Calculated properties

According to DFT (PBE), ordered Cd₀.₂Zn₀.₈Se (I-4m2, #119) (-3% uniaxial deformation along [001]) has an avg. transverse strain εT of 1.168 %.

According to DFT (LDA), Ta₂O₅ (Cmmm, #65) (-2.4% (001) biaxial strain) has an E_strained − E_unstrained of 33.28 meV atom⁻¹ and a mean in-plane stress (negative in compression) of -17.61 GPa.

According to HSE06@PBE, HfZrGe₂O₈ (I-4, #82) (+1% (001) biaxial strain) has a calculated Eg of 5.77 eV.

At the MACE-MPA-0 (machine-learned potential) level, YAl₂GaN₄ (I4/mmm, #139) shows a cell volume per atom of 10.9 Å³ per atom.

At the DFT (r2SCAN) level, TiOsTe (F-43m, #216) shows a hole effective mass (harmonic mean over directions) of 0.435 m_e, a shear modulus (VRH average) of 69.18 GPa, a modulus of elasticity (Hill average) of 183.0 GPa, a single-crystal elastic constant C11 of 262.2 GPa and a single-crystal elastic constant C12 of 126.7 GPa.

According to DFT (PBEsol), LiNbP₃O₁₀H (C2, #5) has a Nb-site bond length averaged over the 6 nearest neighbours of 2.089 Å.

At the DFT (PBE) level, LaBiGa₂O₆ (P4/mmm, #123) (under 12 GPa pressure) shows a calculated lowest direct bandgap of 3.024 eV.

Experiment gives SnO2 (P42/mnm) a refractive index of 2 (mean index). Experiment gives SnO2 (rutile, P42/mnm) an electronic permittivity of 4 (directional average). According to DFT (PBEsol), anatase-type SnO₂ has a minimum optical phonon frequency ω_min at the Γ point (imaginary modes negative) of 144.7 cm^-1, a direction-averaged optical dielectric constant of 4.189 and a directionally averaged long-wavelength refractive index of 2.047.

According to DFT (PBEsol), VNbO₄ (Cmmm, #65) (+2% (010) biaxial strain) has an average DOS within approximately ±0.2 eV of the Fermi level of 0.596 states/eV per atom, a spin polarization near the Fermi level of 84.99 %, a maximum atom-resolved spin moment of 1.259 Bohr magnetons, an E_strained − E_unstrained of 14.09 meV atom⁻¹ and a mean in-plane stress (negative in compression) of 10.16 GPa.

According to revTPSS, Li₈PbO₆ (R-3, #148) has a calculated lowest direct bandgap of 2.818 eV.

According to DFT (PBE), ScMnCo (Amm2, #38) (+1% (100) biaxial strain) (remark: doubtful) has a magnetic moment of 0.25 μ_B/atom.

According to PW91, an isolated sheet of SbInSeTe₂ (remark: doubtful) has an IP of 4.62 eV.

In the lab, GaP (P63mc) shows a band gap of 2.19 eV (nanostructure, film, 10 K, photoluminescence excitation). According to HSE06@PBE, 2H-GaP (+0.75% (0001) biaxial strain) has a calculated lowest direct bandgap of 1.996 eV.

At the PET-OMat-S (machine-learned potential) level, MnFeC₂O₆ (R-3, #148) (+3% (0001) biaxial strain) shows a cell volume per atom of 10.8 Å³ per atom.

As measured, AgBr (Fm-3m) has a hole mass of 1.1 m_e (polaron mass, cyclotron resonance), a shear modulus of 8.8 GPa, a Young's modulus of 25.3 GPa, a C11 of 56.2 GPa (rock salt, single crystal) and a C12 of 32.8 GPa (rock salt, single crystal). According to DFT (LDA), rock-salt AgBr (Fm-3m, #225) has a hole effective mass (harmonic mean over directions) of 0.454 m_e, a shear modulus (VRH average) of 12.37 GPa, a modulus of elasticity (Hill average) of 34.85 GPa, a single-crystal elastic constant C11 of 97.70 GPa and a single-crystal elastic constant C12 of 46.87 GPa.

According to DFT (LDA), Ga₃Al₂P₄As (R3m, #160) has a ΔHf of -0.48 eV/atom.

According to SevenNet-l3i5 (machine-learned potential), SmPd₂Ga₂ (I4/mmm, #139) (-2% (110) biaxial strain) (remark: doubtful: it relaxed to a cell whose proportions differ from the given one's by over 8%) has an E_strained − E_unstrained of 3.682 meV atom⁻¹ and a mean in-plane stress (negative in compression) of -1.421 GPa.

At the DFT (LDA) level, Sn₄PtSe₁₀ (P-3m1, #164) (remark: doubtful: it includes the strain energy of another functional's geometry) shows a ΔHf of -0.34 eV/atom.

At the DFT (PBE) level, NbV₄Pd₄P₄ (I4/m, #87) shows a magnetic moment of 0.00 μ_B/atom.

According to DFT (PBEsol), CdZn5O6 (Pmm2) (+2.4% biaxial strain in the (001) plane, other dimensions held) has an effective mass of electrons of 0.08 m_e.

According to DFT (LDA), Fe₃GaO₆ (R3, #146) (-1% (0001) biaxial strain) has a magnetic moment of 0.50 μ_B/atom.

According to DFT (PBE), NbCd₃ (Pm-3m, #221) has an average DOS within approximately ±0.2 eV of the Fermi level of 0.445 states/eV per atom, an average Fermi velocity of 4.587 10⁵ m/s, a shear modulus (VRH average) of 46.37 GPa, a modulus of elasticity (Hill average) of 119.3 GPa, a single-crystal elastic constant C11 of 135.2 GPa and a single-crystal elastic constant C12 of 71.68 GPa.

According to DFT (PBE), FePtAs (P-62m, #189) (using the FePtP cell parameters) has a magnetic moment of 0.81 μ_B/atom.

According to PET-OMat-S (machine-learned potential), KBa₂PCl₂ (P-6m2, #187) has a cell volume per atom of 35.6 Å³ per atom.

According to PBE+D3(BJ), MoSeTe (P-6m2, #187) (-1.5% (0001) biaxial strain) (remark: without LO-TO splitting) has a highest Γ-point phonon frequency of 341 cm^-1.

At the optB88-vdW level, NbMoS2Se2 (P3m1) shows a calculated Eg of 0.00 eV.

According to MACE-MPA-0 (machine-learned potential), HfNbWC₃ (P3m1, #156) has a ΔHf of -0.51 eV/atom.

According to GW (G₀W₀@PBE), Ga2AlPAs2 (I-4m2) (-2.4% biaxial strain in the (100) plane) has a calculated lowest direct bandgap of 1.799 eV.

According to DFT (PBEsol), Y₂SiWO₈ (I-4, #82) has a ΔHf of -3.08 eV/atom.

At the DFT (PBEsol) level, ordered Sc₀.₅In₀.₅N (R-3m, #166) shows an a-axis length of 3.248 Å, a cell parameter along the c axis of 15.55 Å, a crystallographic density Dx of 6.582 g/cm3, an average nearest-neighbour interatomic distance of 2.261 Å, a shortest Sc–X distance (X in the first shell) of 2.241 Å and a longest Sc–X distance (X = first-shell neighbor) of 2.241 Å.

At the DFT (PBEsol) level, CdPbTe₂ (P-4m2, #115) (using the CdHgTe₂ cell parameters) (remark: doubtful: the gap is so narrow that the bands may be inverted) shows an effective mass of electrons of 0.23 m_e.

At the PET-OMat-S (machine-learned potential) level, Fe3Pt4Ni5 (Amm2) (+3% biaxial strain in the (010) plane) shows a cell volume per atom of 13.4 Å³ per atom.